Computed values

| crystal | space group | case | theory | remark | theoretical energy band gap [eV] | measured |
|---|---|---|---|---|---|---|
| indium germanate (In2Ge2O7) | P2_1/c | - | HSE | - | 3.76 | In2Ge2O7 (C2/m): band gap = 4.43 eV |
| Cd2MgSe2Te | Immm | - | LDA | - | 0.00 | - |
| AlIn3P3Sb | Cm | - | GAM | doubtful: the gap is so narrow that the bands may be crossed or inverted | 0.13 | - |
| α-IrV | - | - | WC | - | 0.00 | - |
| intermetallic YHfRu2 | P4/mmm | - | GGA-PBEsol | - | 0.00 | - |
| AsGaInP | Pmm2 | uniaxial [001] strain of -3.6%, laterally clamped | GGA-PBEsol | - | 0.50 | - |
| GaPSeSi | P3m1 | - | r²SCAN+D3(BJ) | - | 0.89 | - |
| MgGa2SiN4 | I-42m | at 9 GPa | evGW0@r²SCAN | - | 5.11 | - |
| GePd8Si3 | I4mm | - | GGA-PBEsol | - | 0.00 | - |
| vanadium cobalt silicide (VCo3Si4) | R3 | - | GGA-PBEsol | - | 0.00 | - |
| intermetallic Zr4TiIn | P4/mmm | - | HSE | - | 0.00 | - |
| β-mercury sulfide | - | - | r²SCAN0 | - | 1.19 | HgS (F-43m): optical gap = 0.54 eV (film, absorption edge from transmission and reflection) |
| Ga3Al2P3Sb2 | Imm2 | -2% biaxial strain in the (001) plane | rev-vdW-DF2 | - | 0.18 | - |
| HfTa3CN3 | Amm2 | - | HSE | - | 0.00 | - |
| Al3Bi2GaP2 | C2 | - | HSE | - | 1.45 | - |
| Ba5SrSSe3Te2 | Cm | - | GW (G₀W₀@HSE06) | - | 2.94 | - |
| intermetallic TaWV4 | Cmmm | - | r²SCAN | - | 0.00 | - |
| cubic magnesium peroxide | - | - | HSE03 | - | 6.03 | MgO2 (Pa-3): optical gap = 4.41 eV (nanostructure, UV-Vis absorption) |
| scandium aluminum nitride (ScAlN2) | P3m1 | - | evGW@r²SCAN | - | 4.81 | - |
| In2AlGaP2Sb2 | Cm | -2.4% biaxial strain in the (010) plane, other dimensions held | HSE | - | 1.28 | - |
| LaOPZn | R-3m | uniaxial [11-20] strain of -4.5%, laterally clamped | HSE03 | - | 1.62 | unstrained LaOPZn (P4/nmm): band gap = 1.5 eV (approximate) |
| CHf2N3Zr2 | Pmmm | - | LAK | - | 0.00 | - |
| magnesium zinc selenide (MgZn2Se3) | Cmc2_1 | - | B3LYP | - | 3.22 | - |
| magnesium cadmium oxide (Mg7CdO8) | Pmmm | - | HSE | - | 4.67 | - |